Computed values

formula & space group & functional & theoretical band gap E$_g$ [eV] & lab value \\
\hline
CuAu-ordered Ga2PAs & P-4m2 & HSE & 1.9 & Ga2PAs (alloy, F-43m): band gap = 2.0 eV (300 K) \\